Simulation summary

tetragonal Pt3AgCd2 (space group No. 123) was studied in DFT (PBEsol), where its volume equals 16.4 Å³/atom.

Within DFT (PBEsol), rock-salt CsF (space group Fm-3m) is found to have a volume of 26.4 Å³/atom. In experiments on it, the volume is 27.11 Å³/atom (diffraction).

Within r2SCAN meta-GGA, Ba2OHI (space group P-1) (P-1 order with 43% unlike pairs) is found to have a volume of 29.6 Å³/atom.

triclinic Ag2AlFeCl6I2 (space group No. 1) (spins alternating (010) planes) was studied in r2SCAN meta-GGA, where its volume equals 31.6 Å³/atom.

Within PET-OMat-S (machine-learned potential), Co2Au3In2Bi (space group Pmm2) (at 4 GPa) is found to have a volume of 18.7 Å³/atom.

tetragonal ZrNbPd12Sb2 (space group No. 139) was studied in r2SCAN meta-GGA, where its volume equals 16.0 Å³/atom.

tetragonal U2Ta (space group No. 139) was studied in HSE06 hybrid DFT, where its volume equals 19.5 Å³/atom.

orthorhombic Al2SiO5 (space group No. 63) was studied in MACE-MPA-0 (machine-learned potential), where its volume equals 9.5 Å³/atom. When Al2SiO5 (P-1) is measured, the volume is 9.19 Å³/atom (diffraction).

Within r2SCAN meta-GGA, FePtBi6 (space group C2/m) is found to have a volume of 28.1 Å³/atom.

tetragonal CeNiAs2 (space group No. 129) was studied in DFT (PBEsol), where its volume equals 18.3 Å³/atom.

fergusonite LuNbO4 (+2% uniaxial strain along [010]) was studied in DFT (PBEsol), where its volume equals 11.8 Å³/atom.

Within rev-vdW-DF2, 3R-MoSe2 (space group No. 160) (+2% uniaxial strain along [0001]) is found to have a volume of 20.8 Å³/atom.